First-principles data

formula  space group  case  functional  remark  result  expt.
Ga3AsSb2  P3m1, no. 156  -  PBE  -  mean atomic volume 27.9 Å^3/atom  -
HfZrTiSe6  P3m1  Nb substituting for Zr, 1 in 4  PBE+D3(BJ)  -  ΔE_sub 1.64 eV  -
ZrCoNiSi2  I-4m2, no. 119  tantalum substituting for zirconium (Ta_Zr), substitution level 1/5  r2SCAN  doubtful: it includes the strain energy of another functional's geometry  ΔE_sub 1.80 eV  -
ordered Sn0.5Si0.5O2  Cmmm, no. 65  neutral native oxygen interstitial (O_i), 24-atom cell, chemical potentials of the pure elements  SevenNet-0+D3(BJ) (machine-learned potential)  -  formation enthalpy 1.42 eV  -
niobium disulfide  -  neutral niobium vacancy defect (Vac_Nb) in a sheet, 36 atoms per supercell  PBEsol  doubtful: the average over energy may be far from the value at the Fermi level itself, and can even change the other way  DOS within ~0.4 eV of EF 0.644 states/eV per atom  -
PbCd4S5  C2/m, no. 12  -  WC  -  theoretical minimum direct energy gap 1.442 eV  -
Cs2PbSnCl6  P4/mmm, no. 123  -  PBE  -  E_form -1.53 eV per atom  -
cubic strontium fluoride  -  -  PBEsol  -  cell parameter a 5.758 angstrom; crystal density 4.371 g/cm3; average nearest-neighbor distance 2.493 angstrom; minimum interatomic distance 2.493 angstrom  a = 5.8 Å, density = 4.277 g/cm³ (fluorite, 298 K, X-ray)
pyrochlore La2Hf2O7  Fd-3m  -  PBE  -  E_form -3.58 eV per atom  -
Y2Pd2Pb  P4/mbm, no. 127  (1 0 0) surface, slab thickness = 11.6 Å  LDA  doubtful: it includes the strain energy of another functional's geometry  surface energy γ 1.39 J m-2  -
CuBiS2  Pnma  (010) surface, 3.9 Å film  PBEsol  -  IP 4.75 eV  -
ordered MgZnSn0.5Si0.5O4  Imm2, no. 44  -  MACE-MPA-0+D3(BJ) (machine-learned potential)  -  S-wave velocity of the polycrystalline material 3.559 km s⁻¹; θD from elastic constants 538.0 K  -